sodium scandium ruthenium oxide (NaScRu2O6) (space group I-42m, no. 121)
functional: optB86b-vdW
calculated band gap: 0.00 eV

TlSe-type TlInTe2 (space group I4/mcm, no. 140)
functional: PBEsol
lattice constant a: 8.405 Å
lattice constant c: 7.134 Å
density: 7.571 g/cm³
mean distance to the nearest neighbour: 3.009 Å
lab value: a = 8.48, c = 7.189 Å (tetragonal TlSe-type (B37), powder, X-ray diffraction)

bismuth ruthenium titanium oxide (BiRuTi2O6) (space group R3, no. 146)
functional: PBEsol
volume: 11.3 Å³ per atom

B2NP (space group P3m1)
functional: RPBE
lowest optical phonon at the zone centre (negative if imaginary): 277.2 cm⁻¹

GeSb2Se4, atomically thin sheet, ε_biax = +1.5% in plane
functional: rev-vdW-DF2
energy relative to the unstrained cell: 2.989 meV/atom
mean in-plane stress, positive in tension: 1.578 N/m

ScInYGaN4 (space group P2/m, no. 10)
functional: PBEsol
mean distance from the Y site to its 6 nearest neighbours: 2.353 Å

scheelite-type NaO4I (space group I4_1/a, no. 88), (001) biaxial strain, ε = -3%
functional: optB88-vdW
energy relative to the unstrained cell: 6.763 meV/atom
mean in-plane stress, positive in tension: -2.491 GPa

HfTa3C4 (space group Pm-3m), +1% biaxial strain in the (111) plane
functional: SevenNet-0 (machine-learned potential)
lowest optical phonon at the zone centre (negative if imaginary): 51.78 cm⁻¹

γ-Y2Si2O7
functional: HSE06@PBE
calculated smallest direct gap: 6.752 eV

molybdenum tin oxide (MoSnO4) (space group Pmn2_1, no. 31)
functional: rSCAN
net moment: 0.33 μB per atom

potassium bromide (KBr) (space group Fm-3m, no. 225), cell parameters taken from KI
functional: PBE+D3(BJ)
shear modulus (Hill average): 7.10 GPa
Young's modulus (Hill average): 16.67 GPa
elastic constant C11: 17.77 GPa
elastic constant C12: 3.88 GPa
elastic constant C44: 7.21 GPa
lab value: unstrained KBr (cubic, Fm-3m): Young's modulus 26.9 GPa (single crystal); unstrained KBr (rock salt, Fm-3m): shear modulus 7.94 GPa (293 K, Hill average of single-crystal constants, resonance)

antifluorite K2SnCl6
functional: PBE
energy of formation: -1.51 eV per atom
lab value: formation enthalpy -1482 kJ/mol, or -1.707 eV/atom (cubic)